Calculated properties

At the r2SCAN level, monoclinic sodium manganese oxide NaMn₃O₄ [C2/m] shows a computed band gap Eg of 0.00 eV.
As measured, CsVO3 (Pbcm) has a volume of 19.11 Å³/atom (diffraction). According to r2SCAN, CsVO3 [Pbcm] has a V/N of 19.4 Å3/atom.
At the r²SCAN+rVV10 level, AgSrLuTe3 [Cmcm] shows a B0 of 43 GPa.
At the r2SCAN level, LiBaI3 [P21/m] shows a ρ_calc of 4.51 g/cm^3 and an E_coh of 3.26 eV per atom.
According to r2SCAN, orthorhombic strontium zinc arsenide SrZnAs₂ [Pnma] has a net magnetization of 0.00 μ_B/atom.
According to r2SCAN, tetragonal yttrium indium germanide Y₂InGe₂ [P4/mbm] has a V/N of 22.8 Å3/atom.
At the DD-r²SCANH level, monoclinic H₃OAlF₄ [C2/m] shows an offset of the lowest direct gap above the band gap computed with DD-r²SCANH of 0.02 eV.
At the r²SCAN+U+rVV10 level, orthorhombic cobalt molybdenum chloride CoMoCl₅ [C222₁] shows a V/N of 24.2 Å3/atom.
According to r2SCAN, Ba3RhSe5 [P63/mcm] has a ρ_calc of 5.96 g/cm^3, an energy above the lowest-energy combination of other phases of 124 meV/atom, an E_coh of 4.33 eV per atom and a DOS at the Fermi level of 0.07 per eV per atom.
Measurements on MnO2 (phase not stated) find a density of 5 g/cm³ (298 K). According to r²SCAN+U, trigonal manganese oxide MnO₂ [P3̄m1] has a ρ_calc of 5.17 g/cm^3 and an energy above the lowest-energy combination of other phases of 76 meV/atom.
At the r2SCAN level, tetragonal zirconium antimonide Zr₂Sb [I4/mmm] shows a net magnetization of 0.00 μ_B/atom.
According to PBE, FeCoRhAl [F-43m] has a net magnetization of 1.22 μ_B/atom.